| crystal | symmetry | case | method | remark | result | expt. |
|---|---|---|---|---|---|---|
| Al3Ga3As5Sb | P3m1 | substitutional silicon on the arsenic site (site 3 of 5), 1 out of 15 | DFT-PBE | doubtful | ΔE_sub 1.18 eV | - |
| magnesium cobalt sulfide (MgCo2S4) | Fd-3m | - | DFT-PBEsol | - | mean atomic volume 16.1 Å3/atom | - |
| CoMoTi | Ima2 | (010) surface, 8.8 Å thick film | DFT (LDA) | - | density of states within about 0.2 eV of the Fermi energy 1.214 states/eV per atom | - |
| PdNi3SiGe3 | Pm | - | PET-OMat-S (machine-learned potential) | - | bulk modulus K 135 GPa | - |
| Zn9Te8Cl | Cm | middle one of the dopant pairs | DFT-PBE | doubtful: it includes the strain energy of another functional's geometry | pairwise interaction energy ΔE_int (positive = repulsive) 0.260 eV | - |
| CdPb2S2Se | P3m1 | - | HSE06@PBE | - | calculated widest gap in the density of states around EF 1.052 eV; calculated energy of the lowest unoccupied state relative to the highest occupied state 1.052 eV | - |
| muriate of potash (KCl) | - | (001) surface, 15.6 Å thick film | PBE+D3(BJ) | - | calculated Eg^dir 5.074 eV | bulk KCl (Fm-3m): band gap 8.5 eV |
| GaLiGe | F-43m | - | PET-OMat-S (machine-learned potential) | - | mean atomic volume 18.1 Å3/atom | GaLiGe (P63mc): volume 17.07 Å³/atom (diffraction) |
| Ga4Eu | I4/mmm | - | PET-OMat-S (machine-learned potential) | - | enthalpy of formation -0.45 eV per atom | - |
| Ti2Ag2SiGe | Pmn2_1 | (100) surface, 5.7 Å thick film | DFT (LDA) | - | E_vac − EF 4.62 eV | - |
| PbSn3SSe2Te | Pmmm | - | DFT-PBEsol | - | mean nearest-neighbour (NN) distance of tin for a coordination number of 6 3.003 angstrom | - |
| Ge2SeTe | Cm | - | DFT (r2SCAN) | - | calculated Eg^dir 0.838 eV | - |
| GaTlTeS | R3m | two-dimensional crystal, 1L | PET-MAD-S 1.6 (machine-learned potential) | doubtful: it includes the strain energy of another functional's geometry | enthalpy of formation -0.28 eV per atom | - |
| niobium monophosphide (NbP) | I4_1md | (110) surface, 8.2 Å thick film | DFT-PBE | - | VBM depth below vacuum 3.93 eV | - |
| Al2NP | P3m1 | (11-20) surface, 8.7 Å film | DFT-PBE | - | E_vac − E_CBM 3.95 eV | - |
| thenardite (anhydrous sodium sulfate) | Fddd | - | r2SCAN+D4 | - | calculated widest gap in the density of states around EF 6.002 eV; calculated energy of the lowest unoccupied state relative to the highest occupied state 6.002 eV | - |
| ZrO2 | - | (001) film, about 8 Å thick, with Hf for the outermost Zr | HSE06@PBE | - | calculated Eg 5.05 eV | - |
| MgScB4 | Pmmm | neutral Mg vacancy, 24-atom cell, from the pure elements | MACE-MPA-0 (machine-learned potential) | - | formation energy E_f 2.33 eV | - |
| tetragonal diplatinum silicide | - | (100) surface, 9.9 Å thick film | DFT-PBE | - | E_vac − EF 5.20 eV | Pt2Si (I4/mmm): work function 5.6 eV |
| hexagonal cadmium(II) telluride | - | (10-10) surface, 7.9 Å thick film | DFT-PBEsol | - | average nearest-neighbor distance 2.753 angstrom; z_max − z_min of the slab's atomic positions 5.881 angstrom; minimum interatomic distance 2.711 angstrom | - |
| AlInSb2 | P-4m2 | - | DFT-PBEsol | - | calculated widest gap in the density of states around EF 0.328 eV; calculated energy of the lowest unoccupied state relative to the highest occupied state 0.328 eV | - |
| Sb2Se2Te | R3m | two-dimensional crystal, 1L | PET-OMat-S+D3(BJ) (machine-learned potential) | - | enthalpy of formation -0.16 eV per atom | - |
| Mg2Cd6Se4TeS3 | Cm | - | DFT-PBEsol | - | mh* (harmonic average over directions) 0.295 m0; energy relative to the composition-weighted average of MgCd3Se2Te2 and MgCd3Se2S2 in their Pm forms -0.018 meV per atom | - |
| ZnO | F-43m | (110) surface, 6.5 Å film | DFT-PBE | - | VBM depth below vacuum 6.00 eV | ZnO (P63mc): ionisation energy 7.82 eV (photothreshold) |